Calculations on Ca7Mn8Si17O48 [P1] with r2SCAN+U yield a magnetic moment per atom of 0.00 μB per atom.

With r2SCAN+U, we obtain for Bi7Ni4AsO24 [P2/c] a ΔEf of -1.09 eV/atom.

With r2SCAN+U+rVV10, we obtain for the (20-1) surface of LiCrF6 [P-1] a surface energy per unit area of 0.21 J m⁻².

Calculations on Ca2TiGeO6 [P21/c] with DFT-r2SCAN yield a B0 of 199 GPa.

With r2SCAN+U, we obtain for CuV2O6 [P-1] a mean atomic volume of 11.6 Å3/atom.

With r2SCAN+rVV10, we obtain for the (010) surface of Rb2VSe3 [C2/m] a surface energy per unit area of 0.26 J m⁻².

Calculations on Rb3GdSc2O6(105) surface [I-42d] with DFT-r2SCAN yield a surface energy per unit area of 0.92 J m⁻².

With DFT-HSE06, we obtain for BaZnSi3P4 [P2_1/m] a calculated smallest direct gap of 1.55 eV and a calculated Eg^SOC of 1.29 eV.

Calculations on Ru3BiSb5(310) surface [Pmn2_1] with DFT-r2SCAN yield a r2SCAN energy change on adsorption of H2 without dissociation of -0.74 eV.

With r2SCAN+rVV10, we obtain for SeO2 [P2_12_12_1] a mean atomic volume of 15.3 Å3/atom. Measurements on SeO2 (P42/mbc) find a volume of 14.65 Å³/atom (173 K, diffraction).

With DFT-r2SCAN, we obtain for Cd4Ta2O9 [P-3c1] a ΔEf of -2.09 eV/atom.

With DFT-r2SCAN, we obtain for H_i in ordered W0.5Mo0.5Si2 [P4/mmm] an Eb of one added H atom of -1.37 eV, an excess volume of the cell with one added H atom over the pristine cell of 3.1 Å3 and a change in total magnetic moment of the cell on adding one H atom of 0.00 Bohr magnetons.

Calculations on NaTa14Nb4S4 [P4/mmm] with DFT-r2SCAN yield a magnetic moment per atom of 0.00 μB per atom.

Calculations on WB(210) surface [Pnma] with DFT-r2SCAN yield a WF of 4.81 eV.

With r2SCAN+rVV10, we obtain for RbNi3In4 [R-3m] a ΔEf of -0.20 eV/atom.

With r2SCAN+U, we obtain for SrLaNiTaO6(112) surface [Pc] a surface energy per unit area of 1.35 J m⁻².

With r2SCAN+rVV10, averaged at 300 K, we obtain for CaAs2O6 [P-31m] a ⟨mh*⟩ of 5.65 m_0.

Calculations on RhPdAuIn2 [Cmmm] with DFT-r2SCAN yield a ΔEf of -0.39 eV/atom.

Calculations on Bi2Mg6O9 [P-3] with a fit to the RPA's screening (on r2SCAN's bands) yield an inverse range of the dielectric screening of 1.30 Å⁻¹.

With DFT-r2SCAN, we obtain for Ca7Al [Fm-3m] a mean atomic volume of 37.8 Å3/atom.

Calculations on CsHf4Ti2Si10Te2 [P-4m2] with r2SCAN+rVV10 yield a magnetic moment per atom of 0.00 μB per atom.

With DFT-HSE06, we obtain for ordered Mg0.8Zn0.2O [C2/c] a calculated band gap of 5.11 eV.

Calculations on AgCuAl2O4 [R-3m] with r2SCAN+rVV10 yield a mass per unit volume of 5.79 g/cm3, a decomposition energy (negative if stable) of 32 meV/atom and a cohesive energy (E_coh) of 5.55 eV/atom.

With DFT-r2SCAN, we obtain for WB6O12 [R-3] a mass per unit volume of 2.91 g/cm3, a decomposition energy (negative if stable) of 58 meV/atom and a cohesive energy (E_coh) of 6.61 eV/atom.

With DFT-r2SCAN, we obtain for Y5Ge3C [P6_3/mcm] a magnetic moment per atom of 0.00 μB per atom.

With DFT-r2SCAN, we obtain for LiTi5N6 [C2/m] a ΔEf of -1.83 eV/atom.

With DFT-HSE06, we obtain for Tl2S [P6_3/mmc] a calculated smallest direct gap of 0.81 eV. Measurements on Tl2S (R-3) find a band gap of 1.0 eV (approximate).

Calculations on LiCa2Mg2AlN4 [P-1] with DFT-r2SCAN yield a high-frequency dielectric constant ε∞ (r2SCAN) of 4.94.

Calculations on KNaSbAsF10 [P1] with r2SCAN+rVV10 yield a magnetic moment per atom of 0.00 μB per atom.

Calculations on Zr24Sn7RuO64 [Cm] with DFT-r2SCAN yield a mean atomic volume of 11.2 Å3/atom.

Calculations on Tl2WO4 [P-1] with r2SCAN+U yield a total (electronic + ionic) dielectric constant of 16.9.

Calculations on Ca2MgScAlSiS8(10-1) surface [P2_1/m] with DFT-r2SCAN yield a surface energy per unit area of 0.71 J m⁻².